DFT results

LDA run on Si₄C₃Ge (space group P3m1, trigonal) finished: volume = 12.6 Å³ per atom
PBEsol run on Pb₄MgS₄Se (space group Cm, monoclinic) finished: volume = 24.6 Å³ per atom
SevenNet-l3i5 (machine-learned potential) run on RbCeOSe (space group Pmm2, orthorhombic), (001) plane strained biaxially by +2.4% finished: volume = 34.2 Å³ per atom
PBE run on PbSi2Ge3 (space group P3m1), +1.5% biaxial strain in the (0001) plane finished: volume = 26.0 Å³ per atom
PET-OMat-S (machine-learned potential) run on Pd₇Se₂ (space group P2₁/c, monoclinic), (010) plane strained biaxially by -3.6% finished: volume = 15.8 Å³ per atom; vs observed: unstrained Pd7Se2 (P21/c): volume 15.46 Å³/atom (diffraction)
PBEsol run on HfRuCrN₃ (space group I4mm, tetragonal) finished: volume = 9.9 Å³ per atom
LDA run on rock-salt PbSe (space group Fm-3m, cubic) finished: volume = 27.4 Å³ per atom; vs observed: volume 28.45 Å³/atom (120 K, diffraction)
PBE run on GeSiCSn (space group Pmm2, orthorhombic) finished: volume = 18.7 Å³ per atom
LDA run on cinnabar (HgS) (space group P3221) finished: volume = 21.9 Å³ per atom; vs observed: volume 23.55 Å³/atom (diffraction)
rigid-ion Morse (force field) run on MgZnO₂ (space group P3m1, trigonal), (0001) plane strained biaxially by +0.8% finished: volume = 11.9 Å³ per atom
SevenNet-l3i5 (machine-learned potential) run on InGaN₂ (space group P3m1, trigonal), -1% strain applied along the [11-20] axis finished: volume = 13.8 Å³ per atom
r2SCAN run on Ga₂TeS (space group R-3m, rhombohedral) finished: volume = 21.4 Å³ per atom
EAM (force field) run on Fe3Pt2Ni7 (space group Pmmm) finished: volume = 11.4 Å³ per atom
PBE run on HfZr₃Se₈ (space group R-3m, rhombohedral), 7.5 GPa finished: volume = 22.1 Å³ per atom
r2SCAN+SOC run on K₂GaBO₄ (space group F-43m, cubic) finished: volume = 13.4 Å³ per atom
PBEsol run on Li₂ScTa (space group Pmm2, orthorhombic) finished: volume = 18.6 Å³ per atom